Computed values

AgGaS2 (space group R-3m), on the lattice of AgInS2 by rMS-RPBEl => calculated energy band gap 0.16 eV [measured: unstrained AgGaS2 (I-42d): band gap = 2.73 eV]
Pd2CuIn (space group P4/mmm) by MS1 => density of states N(E) averaged over approximately EF ± 0.2 eV 0.220 states/eV per atom, ⟨vF⟩ 6.655 10⁵ m/s
2H-cuprous aluminate, +2.4% uniaxial deformation along [11-20] by DFT-PBEsol => volume per atom 10.2 Å³ per atom [measured: unstrained CuAlO2 (P63/mmc): volume = 9.99 Å³/atom (diffraction)]
monoclinic Ba4RhP (barium rhodium phosphide) (space group No. 12) by DFT (r2SCAN) => density of states N(E) averaged over approximately EF ± 0.2 eV 0.617 states/eV per atom
monoclinic HfTa2W8 intermetallic (space group No. 12) by DFT (r2SCAN) => volume per atom 16.6 Å³ per atom
monoclinic FeCo2Ni2Pt intermetallic (space group No. 8) by OFR2 (remark: doubtful: it includes the strain energy of another functional's geometry) => heat of formation -0.07 eV/atom
RuSi (space group P63/mmc) by PET-OMat-S (machine-learned potential) => total-energy difference E − E_P4/nmm 93.81 meV per atom
orthorhombic Mg2AgF5 (magnesium silver fluoride) (space group No. 63) by vdW-DF2 => heat of formation -3.24 eV/atom
W2S3Se (space group R3m), R3m order with 5% unlike pairs by r²SCAN+D3(BJ) => density 8.085 g/cm3, nearest-neighbor distance averaged over all atoms 2.426 Å, unit-cell edge length a 3.200 Å, c-axis lattice parameter 75.41 Å
monoclinic Sr2Si3O8 (space group No. 12) by MACE-MPA-0 (machine-learned potential) (remark: without LO-TO splitting) => highest-frequency Γ mode without LO–TO splitting 769 1/cm
cubic Cu3SbTe4 (space group No. 215) by SCAN (remark: doubtful: it includes the strain energy of another functional's geometry) => heat of formation -0.06 eV/atom
orthorhombic Cs2Te3 (cesium telluride) (space group No. 36), +1% uniaxial deformation along [100] by AM05 => directionally averaged hole effective mass (harmonic mean) 1.181 mₑ
tetragonal VSn2O6 (vanadium tin oxide) (space group No. 136), constrained to the MoSn2O6 lattice by hybrid DFT (HSE06) => total magnetic moment per atom 0.11 Bohr magnetons per atom
BaTa4C6 (space group P4/mmm), +1% uniaxial strain along [110] by CHGNet 0.3.0 (machine-learned potential) => volume per atom 15.2 Å³ per atom
monoclinic KAgGe2H6 (space group No. 6) by PET-OMat-S (machine-learned potential) => lowest ω_opt(Γ) (< 0 if imaginary) 35.45 1/cm
monoclinic Rh10SnGe5 (rhodium tin germanide) (space group No. 6), -3% (001) biaxial strain by DFT-PBEsol => volume per atom 13.9 Å³ per atom